Within r2SCAN-L, hexagonal CaMg6Y (P-6m2, hexagonal) is found to have a volume of 25 Å³ per atom.
Within HSE06, cubic perovskite SrSiO3 is found to have a volume of 10 Å³ per atom. In experiments on SrSiO3 (C2/c), the volume is 14.87 Å³/atom (293 K, diffraction).